Formula  Space group  System  Method  Remark  Result  experiment
CoCu2F6  Cc  absolute temperature 300 K  r2SCAN+U  -  median group velocity of heat-carrying phonons 2.0 km/s  -
Ca2IrO5Sr  Immm  193Ir Mössbauer effect  DFT-r2SCAN  -  QS(Ir) 1.54 mm/s; principal component of the electric field gradient at the iridium site 9.88 ×10²¹ V/m²; iridium electric field gradient (EFG) asymmetry parameter 0.27  -
As4CdIn4S  R3m  Gd_Cd center, at the chemical potential limit most favorable to the defect  r2SCAN+rVV10 with HSE06 band edges  -  midgap formation energy 1.12 eV  -
CeCdSn2  P4/mmm  -  DFT-r2SCAN  -  lowest plasmon energy 12.90 eV  -
moissanite-6H (CSi)  -  -  DFT-r2SCAN  -  ordinary index of refraction no (E ⊥ c) 2.562; refractive index for polarisation parallel to the c-axis 2.601  refractive index 2.648 (6H, at 589.5 nm, in the basal plane, 300 K), refractive index 2.69 (6-layer polytype, at 589.3 nm, along c)
ordered Ga0.5Al0.5Sb  P-4m2  Sb_Ga center  DFT-HSE06  further charges may be stable  double donor level (2+/+) above Ev 0.38 eV; double donor level (2+/+) below Ec 0.72 eV; donor level (+/0) above Ev 0.71 eV; donor level (+/0) below Ec 0.39 eV  -
Ga3V4  I4/mmm  -  r2SCAN + SOC  -  MAE per unit volume 0.092 MJ/m³; MAE 0.015 meV per magnetic atom  -
Au6Ba2InSi  R-3m  -  DFT-r2SCAN  -  Au quadrupolar coupling magnitude 253 MHz; highest zero-field quadrupole resonance frequency of the Au nuclei 127 MHz  -
Np2OF8  Immm  -  r2SCAN+rVV10  -  occupation n_6d per Np atom 1.2; occupied Np 6d band center relative to the valence band maximum -4.83 eV; occupation n_5f per Np atom 3.5; occupied Np 5f band center relative to the valence band maximum -1.83 eV; occupation n_2p per O atom 4.4; occupied O 2p band center relative to the valence band maximum -2.99 eV  -
Co2Ir2Ni  P-1  -  DFT-r2SCAN  -  nickel electric field gradient (EFG) asymmetry parameter 0.12  -
melt-quenched amorphous Sb-Se-Te-Ge (27 at.% Se, 13 at.% Te and 7 at.% Ge, balance Sb)  -  -  r2SCAN with HSE06's shift  a learned potential made the glass; this method failed a lab check: Tauc gap, between like materials  computed Eg (Tauc) 0.526 eV  -
Al3Au2Hf2PtZr  Amm2  -  DFT-r2SCAN  -  principal component of the electric field gradient at the platinum site -9.49 ×10²¹ V/m²; platinum electric field gradient (EFG) asymmetry parameter 0.07; principal component of the electric field gradient at the gold site -16.2 ×10²¹ V/m²; gold electric field gradient (EFG) asymmetry parameter 0.12  -